DFT results

Zn<sub>4</sub>MgS<sub>4</sub>Te in R3m by mBJ → calculated widest gap near the Fermi level 1.639 eV, calculated gap between filled and empty levels 1.639 eV
Ga<sub>7</sub>BAs<sub>4</sub>Sb<sub>4</sub> in Amm2, S incorporated on the As sublattice (SAs) (site 1 of 3), site fraction 1/8 by DFT-HSE06 → calculated widest gap near the Fermi level 0.550 eV, calculated gap between filled and empty levels 0.000 eV
VMgO<sub>3</sub> in Cmcm by LC-ωPBE (remark: doubtful) → calculated widest gap near the Fermi level 10.00 eV
Li3NbO4 in I-43m by AM05 → calculated widest gap near the Fermi level 4.008 eV, calculated gap between filled and empty levels 4.008 eV
chalcopyrite MgSiAs<sub>2</sub> by GW (G0W0 from r²SCAN) → calculated widest gap near the Fermi level 1.787 eV, calculated gap between filled and empty levels 1.787 eV [measured: optical gap = 1.83 eV (at an unstated temperature)]
PbTl<sub>4</sub>Te<sub>3</sub> in I4/mcm, Sb incorporated on the Te sublattice (SbTe) (8-fold site), site fraction 1/12 by DFT-HSE06 → calculated widest gap near the Fermi level 0.215 eV, calculated gap between filled and empty levels 0.000 eV [measured: undoped PbTl4Te3 (tetragonal, I4/mcm): band gap = 0.19 eV (single crystal, ellipsometry / UV-vis diffuse reflectance)]
Sn5S6Se4 in P-3m1 by r²SCAN+D3(BJ)+SOC → calculated widest gap near the Fermi level 0.757 eV, calculated gap between filled and empty levels 0.757 eV [measured: SnS1.2Se0.8 (alloy, P-3m1): band gap = 1.71 eV (300 K, piezoreflectance)]
TiZr<sub>2</sub>HfO<sub>8</sub> in C2/m, neutral Zr-site vacancy (VZr), 36-atom supercell by DFT-HSE06 → calculated widest gap near the Fermi level 2.195 eV, calculated gap between filled and empty levels 2.124 eV, net spin moment of the cell 4 μB, largest spin moment on one atom 1.104 μB
MnMg<sub>2</sub>CaSe<sub>4</sub> in Fmmm, neutral Mg-site vacancy (VMg), 32-atom supercell by DFT-HSE06 → calculated widest gap near the Fermi level 1.768 eV, calculated gap between filled and empty levels 0.524 eV, net spin moment of the cell 2 μB, largest spin moment on one atom 4.462 μB
AlBa<sub>3</sub>N<sub>3</sub> in P6<sub>3</sub>/m, In incorporated on the Al sublattice (InAl), site fraction 1/6 by GW (G0W0 from r²SCAN) → calculated widest gap near the Fermi level 0.470 eV, calculated gap between filled and empty levels 0.470 eV
K3Ni2F7 in I4/mmm, Sr substituting for K (9-fold site), 1 in 6 by AM05 (remark: not the ground state; doubtful) → calculated widest gap near the Fermi level 0.603 eV
Co<sub>2</sub>B<sub>2</sub>O<sub>5</sub> in P-1, F incorporated on the O sublattice (FO) (site 5 of 5), site fraction 1/20 by r²SCANh → calculated widest gap near the Fermi level 1.691 eV, calculated gap between filled and empty levels 1.691 eV, net spin moment of the cell 23 μB, largest spin moment on one atom 2.688 μB
MgSiO<sub>3</sub> post-perovskite in Cmcm, Bi incorporated on the Si sublattice (BiSi), 25% Bi doping by DFT-HSE06 → calculated widest gap near the Fermi level 3.113 eV, calculated gap between filled and empty levels 1.797 eV, net spin moment of the cell 1 μB, largest spin moment on one atom 0.435 μB [measured: undoped MgSiO3 (enstatite, Pbca): band gap = 8.8 eV (300 K, normal-incidence specular reflectance)]
GeAs<sub>2</sub>Te<sub>4</sub> in R-3m, Ir incorporated on the Ge sublattice (IrGe), site fraction 1/4 by DFT (LDA) → calculated widest gap near the Fermi level 0.289 eV, calculated gap between filled and empty levels 0.000 eV
alpha-Bi<sub>8</sub>K<sub>2</sub>Se<sub>13</sub>, Sb incorporated on the Bi sublattice (SbBi) (site 2 of 4), site fraction 1/16 by DFT-r2SCAN → calculated widest gap near the Fermi level 1.016 eV, calculated gap between filled and empty levels 1.016 eV [measured: undoped Bi8K2Se13 (β, P21/m): optical gap = 0.54 eV (approximate value, optical)]
Bi<sub>2</sub>Ag<sub>3</sub>Rb<sub>2</sub>Cs in R-3m, neutral H interstitial (H<sub>i</sub>), 32-atom supercell by r²SCAN+SOC → calculated widest gap near the Fermi level 0.645 eV, calculated gap between filled and empty levels 0.000 eV
2H-CuScO<sub>2</sub> by DFT (LDA) → calculated widest gap near the Fermi level 2.324 eV, calculated gap between filled and empty levels 2.324 eV [measured: CuScO2 (phase not stated): optical gap = 3.3 eV]
VSrNaF<sub>6</sub> in P312, neutral Na interstitial (Na<sub>i</sub>), 27-atom supercell by SOGGA → calculated widest gap near the Fermi level 4.691 eV, calculated gap between filled and empty levels 0.000 eV
Au<sub>4</sub>Ca<sub>2</sub>SO<sub>7</sub> in P1, intermediate pair by DFT-HSE06 → calculated widest gap near the Fermi level 2.819 eV, calculated gap between filled and empty levels 2.819 eV, interaction energy of the pair (negative for attraction) -0.173 eV
Mo<sub>2</sub>FeCsO<sub>8</sub> in P-3 by GW (G0W0 from r²SCAN) (remark: not the ground state) → calculated widest gap near the Fermi level 4.184 eV, calculated gap between filled and empty levels 4.184 eV
Hg<sub>3</sub>Cd<sub>5</sub>Se<sub>6</sub>Te<sub>2</sub> in P1 by HSEsol → calculated widest gap near the Fermi level 0.563 eV, calculated gap between filled and empty levels 0.563 eV
zircon-type ZrSiO<sub>4</sub> by revM11 → calculated widest gap near the Fermi level 12.54 eV, calculated gap between filled and empty levels 12.54 eV [measured: band gap = 7.1 eV (estimate from synchrotron-excited luminescence spectra)]
GeSi<sub>5</sub> in P-6m2, neutral Si-site vacancy (VSi) (site 4 of 5), 48-atom supercell by DFT-HSE06 (remark: doubtful: the cell, or its vacuum, may be too small for this result) → calculated widest gap near the Fermi level 0.808 eV, calculated gap between filled and empty levels 0.808 eV
InAl3As2Sb2 in Cmm2, Si substituting for As, 25% Si by mBJ → calculated widest gap near the Fermi level 0.942 eV, calculated gap between filled and empty levels 0.000 eV